First-principles data

## ErRhSn (P$\bar{6}$2m)
r2SCAN results
mean atomic volume: 20.4 Å3/atom
measured: volume = 20.32 Å³/atom (diffraction)

## alpha-lead tin tetrafluoride (P4/nmm)
optB86b-vdW results
mean atomic volume: 16.2 Å3/atom